Computed values

VTiSi in F-43m, #216 by DFT-PBEsol -> calculated density 4.044 g/cm^3, nearest-neighbor distance averaged over all atoms 2.567 Å, unit-cell parameter a 5.929 Å, mean distance d_avg of the 8 nearest atoms from the Ti site 2.567 Å
Au2PdIn3Sn6 in Cm by DFT-PBEsol -> calculated density 8.664 g/cm^3, nearest-neighbor distance averaged over all atoms 2.801 Å, unit-cell parameter a 23.66 Å, b 4.346 Å, c 5.805 Å, angle between the a and c axes of the conventional cell 90.44 °
KLaBiTaO6 in P4mm, #99 by DFT-PBEsol -> calculated density 7.045 g/cm^3, nearest-neighbor distance averaged over all atoms 2.164 Å, unit-cell parameter a 3.996 Å, c 9.801 Å, mean distance d_avg of the 6 nearest atoms from the Bi site 2.434 Å
ZrGeSi4N8 in I-4, #82 by DFT-PBE -> calculated density 4.173 g/cm^3, nearest-neighbor distance averaged over all atoms 1.782 Å, unit-cell parameter a 6.801 Å, c 6.682 Å, mean distance d_avg of the 4 nearest atoms from the Zr site 2.022 Å
MoNb4N5 in Immm, #71 by DFT-PBEsol -> calculated density 8.590 g/cm^3, nearest-neighbor distance averaged over all atoms 2.160 Å, unit-cell parameter a 3.042 Å, b 4.351 Å, c 15.71 Å, mean distance d_avg of the 6 nearest atoms from the Mo site 2.204 Å
LaCoO2Te in Pmm2, #25 by DFT-PBE -> calculated density 6.198 g/cm^3, nearest-neighbor distance averaged over all atoms 2.255 Å, unit-cell parameter a 3.420 Å, b 3.481 Å, c 8.043 Å, mean distance d_avg of the 2 nearest atoms from the Te site 2.543 Å
NiSi2 in Fm-3m, -1.5% uniaxial strain along [110] by DFT-PBE -> calculated density 4.751 g/cm^3, nearest-neighbor distance averaged over all atoms 2.349 Å, shortest Si–neighbor distance in the first coordination shell 2.349 Å, distance from silicon to the furthest atom in its first coordination sphere 2.359 Å, mean transverse normal strain 0.539 %; vs experimental value: unstrained NiSi2 (Fm-3m): density 4.83 g/cm³
zinc-blende magnesium telluride by DFT-PBE -> calculated density 3.662 g/cm^3, nearest-neighbor distance averaged over all atoms 2.818 Å, unit-cell parameter a 6.507 Å, mean distance d_avg of the 4 nearest atoms from the Mg site 2.818 Å; vs experimental value: a = 6.42 Å (zincblende); MgTe (wurtzite, P63mc): density 3.85 g/cm³
ordered Zr0.25Hf0.75Si in Pmm2, #25 by DFT-PBE -> calculated density 8.578 g/cm^3, nearest-neighbor distance averaged over all atoms 2.717 Å, unit-cell parameter a 3.902 Å, b 7.551 Å, c 4.856 Å, average distance from the Hf site to the atoms in its nearest-neighbour shell 2.953 Å
Mo2GaC MAX phase in P63/mmc, #194 by DFT-PBE -> calculated density 8.478 g/cm^3, nearest-neighbor distance averaged over all atoms 2.281 Å, unit-cell parameter a 3.062 Å, c 13.20 Å, mean distance d_avg of the 3 nearest atoms from the Mo site 2.118 Å; vs experimental value: density 8.79 g/cm³ (theoretical density from lattice parameters), a = 3.01, c = 13.18 Å (powder)
HCrO2 in Pnma, #62 by DFT-PBE -> calculated density 4.233 g/cm^3, nearest-neighbor distance averaged over all atoms 1.398 Å, unit-cell parameter a 9.879 Å, b 3.010 Å, c 4.486 Å, mean distance d_avg of the 6 nearest atoms from the Cr site 2.012 Å; vs experimental value: density 4.286 g/cm³ (bracewellite, X-ray density), a = 9.86 Å (powder, X-ray diffraction, on the paper's own axes)
CaF2-type cobalt disilicide, -0.8% biaxial strain in the (001) plane by DFT-PBEsol -> calculated density 5.129 g/cm^3, nearest-neighbor distance averaged over all atoms 2.296 Å, shortest Co–neighbor distance in the first coordination shell 2.296 Å, distance from cobalt to the furthest atom in its first coordination sphere 2.296 Å, ε⊥ (normal to the (001) plane) 1.004 %; vs experimental value: unstrained CoSi2 (cubic, Fm-3m): density 4.9 g/cm³ (298 K)
BaSiCO in P3m1, #156 by DFT (LDA) -> calculated density 4.567 g/cm^3, nearest-neighbor distance averaged over all atoms 2.016 Å, unit-cell parameter a 3.596 Å, c 6.281 Å, mean distance d_avg of the 4 nearest atoms from the Ba site 2.536 Å
Sn3SSe2 in P-3m1, #164 by DFT-PBE -> calculated density 5.623 g/cm^3, nearest-neighbor distance averaged over all atoms 2.983 Å, unit-cell parameter a 4.237 Å, c 10.37 Å, mean distance d_avg of the 6 nearest atoms from the Sn site 2.996 Å
Hf2ZrNbO8 in P-4m2, #115 by DFT-PBEsol -> calculated density 8.621 g/cm^3, nearest-neighbor distance averaged over all atoms 2.057 Å, unit-cell parameter a 3.556 Å, c 10.19 Å, mean distance d_avg of the 4 nearest atoms from the Nb site 2.039 Å
Mn2OTe in P-6m2 by DFT-PBE -> calculated density 6.370 g/cm^3, nearest-neighbor distance averaged over all atoms 2.461 Å, unit-cell parameter a 3.480 Å, c 6.299 Å, mean distance d_avg of the 6 nearest atoms from the O site 2.354 Å